| compound | symmetry | case | lab value | functional | result |
|---|---|---|---|---|---|
| hexagonal YPdPb | P6̄2m, hexagonal | - | - | PBEsol, at 300 K with vibrations | mean atomic volume at T = 300 K from the PBEsol functional with lattice vibrations 22.28 A^3/atom |
| tetragonal RbLiZnCl₄ | I4̄, tetragonal | - | - | r2SCANh | total magnetic moment per atom 0.00 μB per atom |
| Sr2ScUO6 | Fm-3m | - | - | r2SCAN+U | ΔH_f -3.54 eV atom⁻¹ |
| rhombohedral K₂BiScTe₄ | R3̄m, rhombohedral | - | - | HSE | calculated VBM–CBM gap 1.88 eV |
| orthorhombic ScNiSi | Imm2, orthorhombic | - | - | r²SCAN | total magnetic moment per atom 0.00 μB per atom |
| rhombohedral Mg₂ZnMoO₆ | R3, rhombohedral | - | - | r2SCANh | total magnetic moment per atom 0.00 μB per atom |
| cubic ordered Sr₀.₅Ca₀.₅Al₂ | F4̄3m, cubic | - | - | r²SCAN | volume 22.4 A^3/atom |
| tetragonal NaOH (sodium hydroxide) | P4/nmm, tetragonal | - | NaOH (Cmcm): formation enthalpy = -427 kJ/mol (298 K) | r2SCAN+rVV10 | ΔH_f -1.44 eV atom⁻¹ |
| 2H-lanthanum dibromide | - | - | - | r2SCAN+rVV10 | ρ 4.91 g cm⁻³; cohesive energy E_c 4.46 eV atom⁻¹ |
| orthorhombic K₂S₃ (potassium trisulfide) | Cmc2₁, orthorhombic | start: r²SCAN | - | GW (G0W0@r2SCAN) | calculated VBM–CBM gap 3.30 eV |
| NbN | P-6m2 | - | NbN (fcc, Fm-3m): density = 8.4 g/cm³ (298 K); NbN (phase not stated): cohesive energy = 7.51 eV per atom | r²SCAN | ρ 7.77 g cm⁻³; signed distance to the hull of all other phases (positive above) 71 meV per atom; cohesive energy E_c 6.88 eV atom⁻¹; Fermi-level density of states 0.16 per eV per atom |
| Ca2AgO3 | Immm | - | - | r²SCAN | total magnetic moment per atom 0.00 μB per atom |
| Sr₂CrWO₆ double perovskite | I4/m, tetragonal | - | - | r2SCAN+U+rVV10 | total magnetic moment per atom 0.00 μB per atom |
| orthorhombic SrTaS₃ | Pma2, orthorhombic | - | - | r2SCAN+rVV10 | ρ 5.39 g cm⁻³; signed distance to the hull of all other phases (positive above) 90 meV per atom; cohesive energy E_c 5.54 eV atom⁻¹; Fermi-level density of states 0.60 per eV per atom |
| triclinic NaLuF₄ (sodium lutetium fluoride) | P1, triclinic | ion: F, by: vacancy | - | the learned potential PET-MAD (on structures that it relaxed and DFT didn't) | F vacancy migration barrier from a machine-learned potential 0.44 eV; 3D percolation barrier for fluorine vacancy hopping, computed with a machine-learning force field (MLFF) 0.47 eV |
| tetragonal Hf₂Co₂Sn | P4/mbm, tetragonal | - | - | r²SCAN | maximum local magnetic moment 1.39 μ_B; μ_0M_s 0.00 T; absolute value of the spin polarization at E_F 0.0 %; energy by which FM order is favored over the best competing order -68 meV per magnetic atom |
| rhombohedral LiLuTe₂ | R3̄m, rhombohedral | - | - | r2SCAN+rVV10 | volume 27.5 A^3/atom |
| Li4Co3CrO8 | P3m1 | - | - | r2SCAN+U | calculated VBM–CBM gap 2.32 eV |
| tetragonal Ba₂Ni₃O₅ | I4̄m2, tetragonal | - | - | r²SCAN | maximal altermagnetic spin-splitting energy 0.29 eV; average altermagnetic spin splitting 0.045 eV; energy gain of the most stable altermagnetic configuration over the lowest non-altermagnetic one 70.3 meV per magnetic atom |
| rhombohedral ZnSO₄ (zinc sulfate) | R3̄, rhombohedral | spin polarization neglected | ZnSO4 (Pnma): volume = 11.55 Å³/atom (diffraction) | r²SCAN | volume 23.7 A^3/atom |
| LuAuTe2 | P3m1 | - | - | r2SCAN+rVV10 | total magnetic moment per atom 0.00 μB per atom |
| NaSbSe2 | Cc | - | NaSbSe2 (β, NaCl type, high-temperature modification, Fm-3m): density = 4.68 g/cm³ (directly measured, not X-ray density) | r2SCAN+rVV10 | ρ 4.62 g cm⁻³; signed distance to the hull of all other phases (positive above) 16 meV per atom; cohesive energy E_c 3.07 eV atom⁻¹ |
| hexagonal LaPtAs | P6₃/mmc, hexagonal | - | - | HSE | calculated VBM–CBM gap 0.00 eV |
| monoclinic LaCrMoO₆ | C2/m, monoclinic | - | - | r2SCAN+U | maximum local magnetic moment 2.33 μ_B; μ_0M_s 0.00 T; energy by which FM order is favored over the best competing order -24 meV per magnetic atom |
| CsSi2O3N | P6322 | - | - | r2SCAN+rVV10 | total magnetic moment per atom 0.00 μB per atom |
| cubic NbO (niobium monoxide) | Pm3̄m, cubic | - | density = 7.3 g/cm³ (cubic, theoretical density), cohesive energy = 7.3 eV per atom (heat of atomization of crystalline solid) | r²SCAN | ρ 7.23 g cm⁻³; signed distance to the hull of all other phases (positive above) -51 meV per atom; cohesive energy E_c 6.85 eV atom⁻¹; Fermi-level density of states 0.35 per eV per atom |
| Ti2Ta3HgF2 | C2/m | - | - | r2SCAN+rVV10 | ρ 11.00 g cm⁻³; signed distance to the hull of all other phases (positive above) 102 meV per atom; cohesive energy E_c 5.84 eV atom⁻¹; Fermi-level density of states 0.72 per eV per atom |
| fluorite-type manganese(II) fluoride | - | - | - | r2SCAN+U | energy lowering from the trial's own spin structure to the most stable one found, whether collinear or non-collinear 0.0 meV per magnetic atom; energy gain of noncollinear order at fixed geometry 0.0 meV per magnetic atom; stabilisation energy of non-collinear magnetic order with respect to the lowest-energy collinear order 0.0 meV per magnetic atom; energy lowering from the most stable planar or collinear to a non-coplanar spin structure 0.0 meV per magnetic atom; E_FM − E_min (minimum over collinear and non-collinear orders) 7 meV per magnetic atom; net magnetization μ₀M with unconstrained spin directions 0.00 T |
| monoclinic CuCdMnSe₆ | Pc, monoclinic | - | - | r²SCAN | ΔH_f -0.28 eV atom⁻¹ |
| orthorhombic Sr₂Co₂O₅ | Pmmm, orthorhombic | - | - | r²SCAN | total magnetic moment per atom 0.00 μB per atom |
| NbCoGe | P4/nmm | - | - | r²SCAN | B_0 209 GPa |
| tetragonal BaCuTeF | P4/nmm, tetragonal | - | - | r²SCAN | ρ 6.27 g cm⁻³; signed distance to the hull of all other phases (positive above) -19 meV per atom; cohesive energy E_c 4.41 eV atom⁻¹ |